| crystal | symmetry | case | functional | remark | volume [Å³ per atom] | measured |
|---|---|---|---|---|---|---|
| β-tungsten trioxide | Pbcn, No. 60 | under biaxial strain of -3% in the (001) plane | DFT-HSE06 | - | 13.4 | unstrained WO3 (P21/c): volume 13.22 Å³/atom (diffraction) |
| Sc2IrNi2Pt | C2/c, No. 15 | - | DFT-PBEsol | - | 14.9 | - |
| In4NP2As | P-4m2 | Pmm2 order with 57% unlike pairs | PET-OMat-S (machine-learned potential) | - | 24.1 | - |
| Ti2PtNiSi2 | R3m | - | DFT-r2SCAN | - | 15.6 | - |
| In3AlP2Sb2 | P3m1, No. 156 | under biaxial strain of -1% in the (10-10) plane | PET-OMAD-S (machine-learned potential) | - | 28.0 | - |
| Co21NiPt2 | Immm, No. 71 | external pressure of 1.5 GPa | DFT-r2SCAN | - | 11.2 | - |
| Ta3C4 | Immm, No. 71 | - | DFT-r2SCAN | doubtful: the cell's symmetry or starting geometry may have kept it from a lower structure | 10.4 | - |
| C12H24N2S2 | P-1 | at 3 GPa | PET-OMat-S+D3(BJ) (machine-learned potential) | - | 7.4 | - |
| CuGeP2 | Fdd2, No. 43 | - | DFT-r2SCAN | - | 18.6 | - |
| Y3SnC | Pm-3m, No. 221 | - | TM | - | 22.9 | - |
| Pd2CdIn5 | Amm2, No. 38 | external pressure of 3 GPa | DFT-PBEsol | - | 20.0 | - |
| VBiO3 | Pm-3m, No. 221 | - | PET-OMat-S (machine-learned potential) | not the ground state | 12.3 | - |
| KNaZn3O4 | Cm | - | MACE-MPA-0 (machine-learned potential) | - | 14.2 | - |
| PtCoNi2Si8 | R-3m, No. 166 | external pressure of 6 GPa | DFT-r2SCAN | - | 13.1 | - |
| Fe2TeS6 | P42/mnm, No. 136 | external pressure of 5 GPa | DFT-PBEsol | - | 17.0 | - |
| C14H4S12 | P-1, No. 2 | - | r2SCAN+D3(BJ) | - | 15.1 | volume 15.67 Å³/atom (292 K, diffraction) |